First-principles data

[HSE06@PBE] rock-salt sodium fluoride: theoretical minimum direct band gap = 8.534 eV; vs measured: band gap = 11.5 eV
[HSE06] YSc4InN6 (space group Cm), -4.5% uniaxial strain along [010]: theoretical minimum direct band gap = 1.567 eV
[HSE06] MoS2, sheet, +1.5% uniaxial strain along a shortest lattice vector: theoretical minimum direct band gap = 2.231 eV
[PBEsol] cubic perovskite strontium titanium oxide, +0.5% uniaxial strain along [111]: theoretical minimum direct band gap = 2.102 eV; vs measured: unstrained SrTiO3 (Pm-3m): smallest direct gap = 3.74 eV (photoelectrolysis quantum efficiency)
[PBE0@PBE] ordered ZnS0.5Se0.5 (space group P-4m2): theoretical minimum direct band gap = 3.256 eV
[GW (G0W0@PBE)] wurtzite gallium(III) nitride (space group P63mc), +1.2% biaxial strain in the (11-20) plane: theoretical minimum direct band gap = 2.579 eV; vs measured: unstrained GaN (P63mc): band gap = 3.39 eV (300 K)
[HSE06@PBE] ordered Ge1.5Sn1.5N4 (space group R-3m), +2% biaxial strain in the (11-20) plane: theoretical minimum direct band gap = 1.335 eV
[HSE06@PBE] fluorite cadmium(II) fluoride (space group Fm-3m), at 8 GPa: theoretical minimum direct band gap = 5.755 eV; vs measured: CdF2 (Fm-3m) at ambient pressure: smallest direct gap = 8.4 eV
[LDA] SnCdO2 (space group Cm), on the lattice of SnGeO2: theoretical minimum direct band gap = 1.712 eV
[GW (G0W0@PBE)] CaTiO3 (calcium titanium oxide) (space group R3m): theoretical minimum direct band gap = 4.713 eV; vs measured: CaTiO3 (orthorhombic perovskite, Pnma): smallest direct gap = 3.5 eV (Gamma-Gamma, approximate)
[HSEsol] Ge3Si (space group R-3m), +1.5% biaxial strain in the (0001) plane (remark: doubtful: the step to a band edge, which was taken from another method's bands, may not hold here): theoretical minimum direct band gap = 0.568 eV
[HSE06] cubic cadmium(II) sulfide (space group F-43m), +1% uniaxial strain along [111]: theoretical minimum direct band gap = 1.722 eV; vs measured: unstrained CdS (cubic, F-43m): band gap = 2.5 eV (298 K)
[LDA] alpha-PbO2-type titania: theoretical minimum direct band gap = 2.664 eV; vs measured: TiO2 (anatase, I41/amd): smallest direct gap = 3.5 eV
[PBEsol] 6H-SiC (space group P63mc), +1.6% biaxial strain in the (0001) plane, other dimensions held: theoretical minimum direct band gap = 3.024 eV; vs measured: unstrained SiC (3C, F-43m): smallest direct gap = 5.8 eV (X5v-X1c critical point transition, assigned with band calculation, reflectivity)
[HSE06] Y2Si2O5Se2 (space group I4/mmm), at 4 GPa: theoretical minimum direct band gap = 1.609 eV
[PW91] ilmenite-type lithium tantalate, +5.4% shear strain between [11-20] and [0001]: theoretical minimum direct band gap = 4.506 eV; vs measured: unstrained LiTaO3 (R3c): smallest direct gap = 4.9 eV (298 K)
[PBEsol] HfZrTi2O8 (space group I-4): theoretical minimum direct band gap = 3.272 eV
[GW (G0W0@PBE)] La2O3 (lanthanum(III) oxide) (space group P6/mmm), started as P-62m: theoretical minimum direct band gap = 2.985 eV; vs measured: La2O3 (C-form, Ia-3): optical gap = 5.6 eV (film, onset of strong absorption, UV absorption edge)
[PBE] ScGa2AlO6 (space group Cm): theoretical minimum direct band gap = 3.346 eV
[vdW-DF-C09] ordered SnS0.25Se0.75 (space group Pm): theoretical minimum direct band gap = 0.561 eV; vs measured: SnS0.25Se0.75 (alloy, Pnma): band gap = 0.94 eV (300 K)
[HSE03] TiGeO4 (space group Pnc2), on the lattice of SnGeO4: theoretical minimum direct band gap = 3.664 eV
[HSE06@PBE] GeSi2N4 (space group Pm), -1.2% biaxial strain in the (100) plane: theoretical minimum direct band gap = 5.563 eV
[GW (G0W0@PBEsol)] monoclinic zirconium oxide (space group P21/c), at 7.5 GPa: theoretical minimum direct band gap = 5.697 eV; vs measured: ZrO2 (monoclinic, P21/c) at ambient pressure: smallest direct gap = 5.3 eV (electron energy loss spectroscopy)
[HSE06] HfGeO4 (hafnium germanate) (space group P4/mmm): theoretical minimum direct band gap = 0.683 eV
[r2SCAN0] ScSn2NbO6 (space group Amm2): theoretical minimum direct band gap = 4.384 eV
[PBEsol] NaLaTi2O6 (sodium lanthanum titanate) (space group P4/mmm), +2.4% uniaxial strain along [010]: theoretical minimum direct band gap = 2.183 eV
[PBE+D3(BJ)] WS2 (space group P63/mmc), at 2 GPa: theoretical minimum direct band gap = 1.875 eV; vs measured: WS2 (P63/mmc) at ambient pressure: smallest direct gap = 1.97 eV (spectroscopic ellipsometry)
[HSE06@PBE] KTaO2S (space group P4mm): theoretical minimum direct band gap = 3.687 eV
[LDA] Mn2ZrTiO6 (space group R3), +1.5% biaxial strain in the (0001) plane: theoretical minimum direct band gap = 1.112 eV
[LDA] Ag3BiS3 (space group R3c): theoretical minimum direct band gap = 1.273 eV
[HSE06@PBE] KBiO2 (space group R-3m), at 5 GPa: theoretical minimum direct band gap = 2.863 eV
[PBE0] Cd2GaTaAs4 (space group Pmm2): theoretical minimum direct band gap = 1.445 eV